{"formula": "ZnSe with 7% ZnS, doped with 10^16.89 cm⁻³ N, grown at 1000 °C with anion share 0.18", "xc": "VASP (PBEsol)", "log10 of the free hole concentration p in cm⁻³": 16.82, "supersaturation expressed as a chemical potential difference [eV]": -0.483}
{"formula": "Be1 P1 S4 Tl1", "sg": "I-4", "xc": "r²SCAN+rVV10", "atomic volume [A^3/atom]": 22.4}
{"formula": "ThIr5", "sg": "P6/mmm", "xc": "r²SCAN+rVV10", "calculated density [g/cc]": 18.92, "energy relative to competing phases [meV atom⁻¹]": 40, "E_coh per atom [eV per atom]": 7.82, "density of states at the Fermi level [per eV per atom]": 0.99}
{"formula": "(001)-oriented B2 Ir2 Zn1 surface", "sg": "I4/mmm", "xc": "learned potential, on a structure that it relaxed and DFT didn't", "carbon adsorption energy predicted by a machine-learning interatomic potential on a structure optimised by the potential rather than by DFT [eV]": 2.31, "CH3 adsorption energy from a machine learning potential (structure relaxed with that potential, not DFT) [eV]": -0.41, "machine-learning force field (MLFF) ΔE_ads(C) − ΔE_ads(CH3) after MLFF relaxation with no DFT refinement [eV]": 2.72}
{"formula": "LaCu5", "sg": "Cmcm", "xc": "DFT (r2SCAN)", "atomic volume [A^3/atom]": 15.8}
{"formula": "Al1 Ga2 Zr1", "sg": "P4/mmm", "xc": "DFT (r2SCAN)", "atomic volume [A^3/atom]": 17.0}
{"formula": "Ba2 Rh1", "sg": "Fm-3m", "xc": "r²SCAN+rVV10", "formation enthalpy [eV per atom]": -0.17}
{"formula": "GaInAs2 on Ga2AsSb at +0% strain, anion first", "xc": "Our DFT code (PBE)", "remark": "positive if it keeps its carrier in the second material", "ΔEv [eV]": 0.301, "offset between the conduction band minima [eV]": -0.236}
{"formula": "4H-SiC, doped with 10^17.2 cm⁻³ Al, grown at 1200 °C with anion share 1", "xc": "HSE06 with charged-cell correction", "thermal ionisation energy of the acceptor [eV]": 0.213}
{"formula": "As1 Ge1 Hf1", "sg": "P4/nmm", "xc": "DFT-PBEsol", "calculated density [g/cc]": 10.02, "density of states at the Fermi level [per eV per atom]": 0.34}
{"formula": "rocksaline MgWN2", "xc": "hybrid DFT (HSE06)", "theoretical electronic band gap [eV]": 1.59}
{"formula": "Ba2 Ir1", "sg": "I4/mcm", "xc": "DFT-PBE", "atomic volume [A^3/atom]": 34.6}
{"formula": "(10-11)-oriented Ca1 P4 Ru6 surface", "sg": "P-6m2", "xc": "PET-MAD", "transition-state energy for N2 dissociation (MLIP energies and geometries) [eV]": 0.09, "machine learning force field (MLFF) energy of nondissociative N2 adsorption at MLFF-relaxed geometries [eV]": -1.25, "MLIP energy of adjacent coadsorbed N2 fragments (MLIP-relaxed structures) [eV]": -0.86}
{"formula": "(111)-oriented Cl6 Li2 Pd1 surface", "sg": "Fddd", "xc": "r²SCAN+rVV10", "ionization potential (semilocal DFT) [eV]": 7.80, "semilocal EA [eV]": 6.21}
{"formula": "Al1 In1 Mg1 O4", "sg": "C2/m", "xc": "PBEsol, harmonic", "minimum PBEsol ω_opt at Γ (< 0 if imaginary) [cm^-1]": 100, "highest Γ-point phonon frequency without LO-TO splitting (PBEsol) [cm^-1]": 692, "min ωph(q) over cell-doubling q (PBEsol, < 0 if imaginary) [cm^-1]": 65, "PBEsol frequency of the most unstable phonon mode (negative, or 0 if no mode is unstable) [cm^-1]": 0, "maximum phonon frequency (PBEsol) [cm^-1]": 791, "average phonon wavenumber in GGA-PBEsol [cm^-1]": 397}
{"formula": "crystal of MoS2 grown at anion share 0.7 and a temperature of 700 °C, with niobium doping of 10^19 per cm³", "xc": "VASP (PBEsol with hybrid band edges)", "remark": "an upper limit", "log10 of the compensating charge density in cm⁻³": 12}
{"formula": "(101)-oriented B2 Ce1 Ru1 surface", "sg": "Pnma", "xc": "DFT-PBE", "workfunction [eV]": 2.55}
{"formula": "(103)-oriented Ba1 Pd2 Sb2 surface", "sg": "I4/mmm", "xc": "r²SCAN+rVV10", "surface formation energy [J/m2]": 0.70}
{"formula": "HfO2: polar orthorhombic HfO2 with 2 La and 2 H added, and 2 Hf and 1 O removed, in charge state −2, structure fe9f68", "xc": "Our DFT code (PBEsol)", "total energy change from the initial state [eV]": 0.24}
{"formula": "LaPdBi", "sg": "P4/nmm", "case": "(001) surface", "xc": "r²SCAN+rVV10", "surface formation energy [J/m2]": 0.60}
{"formula": "GaAs incorporating 25% AlAs and 10^18.65 beryllium atoms per cm³, grown at 400 °C with anion share 1 under a hydrogen pressure of 10^−1 bar and subsequently heat-treated at 400 °C", "xc": "VASP (PBEsol with hybrid band edges)", "log10 of the free hole concentration p in cm⁻³": 18.58, "thermal ionisation energy of the acceptor [eV]": 0.0324, "log10 of the compensating charge density in cm⁻³": 17.57, "supersaturation expressed as a chemical potential difference [eV]": 0.157}
{"formula": "SrPt", "sg": "P63/mmc", "xc": "DFT-PBE", "formation enthalpy [eV per atom]": -0.81}
{"formula": "(010)-oriented Ac1 B2 Rh2 surface", "sg": "Fddd", "xc": "DFT (r2SCAN)", "surface formation energy [J/m2]": 1.34}
{"formula": "Ni2B", "sg": "I4/mcm", "xc": "DFT-PBE", "atomic volume [A^3/atom]": 8.8, "experimental value": "volume = 8.82 Å³/atom (diffraction)"}